AuClS2 [#20] by vdW-DF3-opt2 → volume 24.4 Å3/atom
SrCu2Te2 [I4/mmm], -1.2% uniaxial strain along [100] by rev-vdW-DF2 → volume 24.6 Å3/atom
NaPSn [#186] by rev-vdW-DF2 → volume 25.5 Å3/atom
Ba4ClHN2 [#166] by DFT (r2SCAN) → volume 25.9 Å3/atom
Mg2Zn3Se3Te2 [Cm] by MACE-MPA-0+D3(BJ) (machine-learned potential) → volume 26.4 Å3/atom
CuGe2Sr [#166] by BEEF-vdW → volume 22.1 Å3/atom
CaAl2B2O7 [R32], at 8 GPa by DFT (r2SCAN) → volume 12.3 Å3/atom
CsO [Cmce], +2.25% uniaxial strain along [010] by DFT (PBEsol) → volume 25.4 Å3/atom [experiment: unstrained CsO (Immm): volume = 26.11 Å³/atom (diffraction)]
β-OPb [#57] by optB86b-vdW → volume 19.4 Å3/atom [experiment: volume = 19.22 Å³/atom (diffraction)]
Ru2GaAl [Fm-3m] by optB88-vdW → volume 13.7 Å3/atom
Bi2Ni [#12] by SG4 → volume 22.8 Å3/atom
Bi2LaY [#166], +1% (10-10) biaxial strain by MACE-MPA-0 (machine-learned potential) → volume 34.8 Å3/atom